[r²SCAN] tetragonal CoRuSc4 (P4/mmm, #123), +0.5% biaxial strain in the (001) plane: total magnetic moment per atom = 0.17 μB per atom
[WC] tetragonal IrFe6Nb (P4/mmm, #123): total magnetic moment per atom = 1.66 μB per atom
[TM] tetragonal GaNiCo2 (P4/mmm, #123), spins up-down-up-down: total magnetic moment per atom = 0.00 μB per atom
[GGA-PBEsol] HfVO4 (I-4m2): total magnetic moment per atom = 0.16 μB per atom
[r²SCAN] cubic Ni (nickel) (Fm-3m, #225): total magnetic moment per atom = 0.72 μB per atom; vs measured: saturation moment per atom = 0.62 μB (0 K)
[TASK] Hf2VAl (P4/mmm): total magnetic moment per atom = 0.47 μB per atom
[SCAN+rVV10] ReF6 (R-3): total magnetic moment per atom = 0.14 μB per atom
[LDA] KYNiCl6 (P312): total magnetic moment per atom = 0.22 μB per atom
[GGA-PBEsol] monoclinic Al4CoTa2 (Cm, #8): total magnetic moment per atom = 0.04 μB per atom
[MS-PBEl] tetragonal PdPt2Fe3 (P4/mmm, #123), spins up-up-down: total magnetic moment per atom = 0.57 μB per atom
[r²SCAN] tetragonal FeRh5 (P4/mmm, #123) (remark: not the ground state): total magnetic moment per atom = 0.65 μB per atom
[PBE+U] tetragonal Co2Ba3O6 (I4/mmm, #139): total magnetic moment per atom = 0.00 μB per atom
[BEEF-vdW] trigonal Ga2Fe2Se5 (P-3m1, #164) (remark: not the ground state): total magnetic moment per atom = 0.82 μB per atom
[optPBE-vdW] tetragonal AgCo6Ni (P4/mmm, #123): total magnetic moment per atom = 1.33 μB per atom
[GGA-PBEsol] ilmenite-type nickel titanium oxide: total magnetic moment per atom = 0.00 μB per atom; vs measured: saturation moment per atom = 0.446 μB (in a saturating field, 1.5 K, pulsed-field magnetisation)
[r2SCAN-L] TiNbMo2O6 (R3): total magnetic moment per atom = 0.30 μB per atom